Computed values

Calculations on PtTe2 (space group P-3m1) with PET-OMAD-S (machine-learned potential) yield an isotropic shear modulus μ (Hill approximation) of 23.65 GPa, a Young's modulus (Voigt–Reuss–Hill average) of 63.03 GPa, an elastic modulus C11 of 149.9 GPa, an elastic modulus C12 of 54.10 GPa, an elastic modulus C13 of 51.48 GPa and an elastic modulus C33 of 51.48 GPa.
Calculations on Ba3MgN (space group Pm-3m) with optB88-vdW yield a ΔHf of -0.3 eV per atom.
With GGA-PBEsol, we obtain for ordered Hf0.5Zr0.5PS (space group Imm2) (remark: without LO-TO splitting) a highest Γ-point phonon frequency of 424 cm^-1.
With GGA-PBEsol, we obtain for CaLaNiCu (space group Amm2) (remark: without LO-TO splitting) a highest Γ-point phonon frequency of 185 cm^-1.
With r2SCAN+D3(BJ), we obtain for CuAgSe4O10 (space group P-1) a mean interatomic distance between copper and its 4 nearest neighbouring atoms of 1.932 angstrom.
With GGA-PBEsol, we obtain for CdAu2Al (space group Cm) a bulk modulus of 113 GPa.
Calculations on ordered TiMoS2.5Se1.5 (space group P3m1) with HSE06+D3(BJ) yield a calculated E_gap of 0.0 eV.
Calculations on ordered TiS0.5Se1.5 (space group Pm) (uniaxial ε_[100] = +3%, ε⊥ = 0) with r2SCAN+D3(BJ) yield a lowest zone-center optical phonon frequency (negative if imaginary) of -65.67 cm^-1.
With DFT-LDA, we obtain for MnCo2Sn3 (space group Cmmm) (+1% biaxial strain in the (100) plane) a near-Fermi-level density of states (DOS, window half-width ≈ 0.2 eV) of 0.737 states/eV per atom, a spin polarization near the Fermi level of -14.74 % and a maximum atom-resolved spin moment of 2.605 μ_B.
Calculations on TiZrAg (space group I4mm) with GGA-PBEsol yield a ΘD (elastic) of 313.3 K.
With r²SCAN, we obtain for Y3PdIn2Al3 (space group P-62m) a near-Fermi-level density of states (DOS, window half-width ≈ 0.2 eV) of 0.284 states/eV per atom.
Calculations on Cd3SSe2 (space group Cm) with GGA-PBEsol yield a volume per atom of 27 Å^3/atom.
With HISS, we obtain for Ca3Mg2Cu2As4 (space group P-3m1) a calculated Eg^dir of 1.867 eV and a harmonic mean of the directional hole effective masses of 0.193 mₑ.
With PET-OMAD-S (machine-learned potential), we obtain for ordered Ta0.75Nb0.25As0.25Sb0.75 (space group Cm) a lowest zone-center optical phonon frequency (negative if imaginary) of 80.06 cm^-1.
With SCAN+rVV10, we obtain for cubic double perovskite Sr2AlTaO6 a volume per atom of 12 Å^3/atom.
Calculations on Ta4Cu3AgAl4 (space group P2/m) with MACE-MPA-0 (machine-learned potential) yield a polycrystalline transverse sound velocity of 3.032 km/s and a ΘD (elastic) of 408.7 K.
With GGA-PBEsol, we obtain for BaAgSn (space group P-6m2) a bulk modulus of 37 GPa.
Calculations on SnSi2 (space group I4_1/amd) ((001) biaxial strain, ε = -1.5%) with GGA-PBEsol (remark: without LO-TO splitting) yield a highest Γ-point phonon frequency of 448 cm^-1.
Calculations on Ca8CoPt (space group Fm-3m) with r2SCAN-L yield a calculated E_gap of 0.0 eV.
With PET-MAD-S 1.6+D3(BJ) (machine-learned potential), we obtain for Sr4SeSBr4 (space group C2/m) a ΔHf of -2.6 eV per atom.
With GGA-PBEsol, we obtain for MgZnO2 (space group I41/amd) (at 7.5 GPa) a calculated Eg^dir of 3.490 eV. Experiment gives MgZnO2 (alloy, P63mc) a band gap of 4.5 eV (film).
Calculations on Sn3S3Se2Te (space group R3) with r2SCAN+D3(BJ)-ATM+SOC yield a ΔHf of -0.4 eV per atom.
Calculations on KYF4 (space group P4/mmm) with evGW0@PBEsol yield a calculated Eg^dir of 10.97 eV.
Calculations on K2NaZnF6 (space group I4/m) with PET-MAD-S 1.6 (machine-learned potential) (remark: doubtful) yield a ΔHf of -2.7 eV per atom.
With PET-OMAD-S (machine-learned potential), we obtain for ordered In0.5Ga0.5S (space group I4/mcm) a lowest zone-center optical phonon frequency (negative if imaginary) of -60.04 cm^-1.
Calculations on CoPt3Al4 (space group R3) (under 4.5 GPa) with HSE yield a volume per atom of 14 Å^3/atom.
With HSE, we obtain for SrSb2SnO6 (space group R3) (at 4 GPa) a calculated Eg^dir of 3.844 eV.
Calculations on Sr2Pd (space group I4/mmm) with r²SCAN yield a ρ of 4.489 g cm⁻³, a nearest-neighbor distance averaged over all atoms of 3.227 angstrom, an a-axis length of 3.808 angstrom, a lattice parameter c of 14.37 angstrom and a ⟨d⟩ from the Pd site to its 8 NNs of 3.227 angstrom.
Calculations on CaRhP (space group P6_3/mmc) (lattice parameters set to CaAuP values) with r²SCAN yield a near-Fermi-level density of states (DOS, window half-width ≈ 0.2 eV) of 0.777 states/eV per atom and a maximum atom-resolved spin moment of 0.000 μ_B.
With r2SCAN+SOC, we obtain for Sc4N3 (space group I4/mmm) a ΔHf of -1.9 eV per atom.
With r2SCAN+SOC, we obtain for RbInSnBr6 (space group P312) a volume per atom of 39 Å^3/atom.
Calculations on Ba4BiSbO8 (space group Cmmm) with r²SCAN yield a calculated E_gap of 2.1 eV.